Calculated properties

Task: estimate the DFT (PBEsol) result for CMn2ReSn (P4/mmm) (ε_biax = -0.5% in the (001) plane).
Answer: perpendicular strain ε_⊥ along the (001) normal 0.199 %

Q: What does PBE+D3(BJ) give for β-Bi2Pd (uniaxial ε_[110] = -3.6%, ε_⊥ = 0) (remark: without LO-TO splitting)?
A: The ω_max(Γ) is 116 cm⁻¹.

Task: estimate the DFT-LDA result for cubic BiRb3.
Answer: formation energy -0.49 eV per atom

Task: estimate the r2SCAN meta-GGA result for CsCl-type AlCo (remark: without LO-TO splitting).
Answer: ω_max(Γ) 351 cm⁻¹

Task: estimate the PBE0+D4 result for Ca5CdO6 (Cm) (+1.5% uniaxial strain along [100]).
Answer: theoretical bandgap 4.51 eV

Task: estimate the GW (G0W0@PBEsol) result for CuPt-ordered GaAlAs2 (R3m) (+2% biaxial strain in the (0001) plane).
Answer: theoretical bandgap 0.97 eV

Q: What does WC give for Hf2O9SnSr3 (P-3m1) (under biaxial strain of +1.6% in the (0001) plane, other dimensions fixed)?
A: The hole effective mass (harmonic mean over directions) is 1.196 m_e.

Task: estimate the DFT (PBE) result for L12 Pd3Ti (in the TiZn3 lattice).
Answer: ⟨d_NN⟩ 2.774 Å and ⟨d⟩ from the Pd site to its 12 NNs 2.774 Å

Task: estimate the SevenNet-0 (machine-learned potential) result for LaNaO6Ru2 (I-42m) (ε_biax = -0.8% in the (001) plane).
Answer: atomic volume 11.9 Å^3/atom

Q: What does DFT-LDA give for AlN6Sc3Y2 (P3m1) (ε_biax = +1.5% in the (0001) plane)?
A: The atomic volume is 11.7 Å^3/atom.

Q: What does r2SCAN meta-GGA give for CuSe (Cmcm) (+0.75% uniaxial strain parallel to [001])?
A: The atomic volume is 19.8 Å^3/atom.
Experiment gives unstrained CuSe (P63/mmc) a volume of 19.31 Å³/atom (diffraction).

Q: What does r2SCAN meta-GGA give for Cs2RbTaO8 (I-42m) (+3% biaxial strain in the (001) plane)?
A: The theoretical bandgap is 4.20 eV.